Simulation summary

According to r2SCAN meta-GGA, Ba4CdO5 (I4/m, #87) (with the lattice vectors of Ba4SrO5) (remark: doubtful) has a hole effective mass (harmonic mean over directions) of 1.141 m0. According to AM05, NiGaSn2O6 (R3) (remark: doubtful: it includes the strain energy of another functional's geometry) has an enthalpy of formation of -1.32 eV per atom. According to DFT (PBEsol), Co4Cu3Pd (P-6m2, #187) has a density ρ of 9.707 g/cm3, a mean distance to the closest neighbouring atom of 2.480 Å, an a-axis length of 5.008 Å, a c-axis lattice parameter of 4.197 Å and a ⟨dNN⟩ (Cu site, 12-fold coordination) of 2.523 Å. At the HSE12 level, CsRb3Gd4Se8 (R-3m, #166) shows an arithmetic mean of the Voigt and Reuss shear moduli of 22.79 GPa, a VRH Young's modulus of 56.75 GPa, a C11 of 72.18 GPa, a C12 of 19.84 GPa, a C13 of 20.88 GPa and a C33 of 66.11 GPa. According to OFR2, Rb2ZnF2I2 (I4/mmm, #139) has a calculated direct gap Eg,dir of 2.838 eV. According to r2SCAN meta-GGA, Al3RhCo4Ir4 (P2/m) has a magnetic moment per atom of 0.84 μ_B/atom. At the rVV10 level, C8H8OS2 (P-1, #2) shows an enthalpy of formation of -0.19 eV per atom. At the OFR2 level, MnCo3 (P-6m2, #187) (remark: doubtful) shows a magnetic moment per atom of 0.85 μ_B/atom. Experiment gives Co0.75Mn0.25 (alloy, Fm-3m) a saturation moment per atom of 0.5 μB (magnetisation). At the SOGGA level, MnAlGe (Pmmn) (spins up-up-down-down) (remark: doubtful: it includes the strain energy of another functional's geometry) shows an energy difference ΔE with respect to the FM-initialised solution of 68.88 meV per Mn atom. According to MACE-MPA-0 (machine-learned potential), BaScB2O6 (R-3, #148) has a mean atomic volume of 13.5 Å³ per atom. At the DFT (PBEsol) level, Ti4CdC2As (P-6m2) (on the lattice of Hf4CdC2As) shows a density of states within about 0.2 eV of the Fermi energy of 0.826 states/eV per atom. At the DFT-LDA level, Ca2CdO2I2 (C2/m, #12) shows an enthalpy of formation of -2.30 eV per atom. According to PBEsol+DMFT, TaVMn (Imma) has a maximum dynamically screened moment of a d shell in the paramagnetic state of 0.505 μ_B, a largest equal-time local magnetic moment of any d shell of 2.033 μ_B and a quasiparticle mass enhancement of 1.396. According to r2SCAN meta-GGA, AgAlGeO4 (I-4) (+2.4% biaxial strain in the (001) plane) has an elastic strain energy of 4.109 meV atom⁻¹ and an average in-plane stress (tensile positive) of 1.976 GPa. At the DFT (PBEsol) level, Hf8CoPd3 (P4/mmm, #123) shows a mean atomic volume of 18.3 Å³ per atom. At the PET-OMAD-S (machine-learned potential) level, Pb7Se3Te4 (R-3m, #166) (-1.6% [0001] uniaxial strain) shows a mean atomic volume of 31.1 Å³ per atom.